DFT results

compound, space group, method, f ion's valence in the Hubbard-I limit, "energy to bring an electron from the filled bands into the f shell, in the Hubbard-I limit [eV]"
Cs2ErInBr6, P21/c, "the Hubbard-I limit (on PBEsol, with multiplets scaled to measurement)", 3, 3.5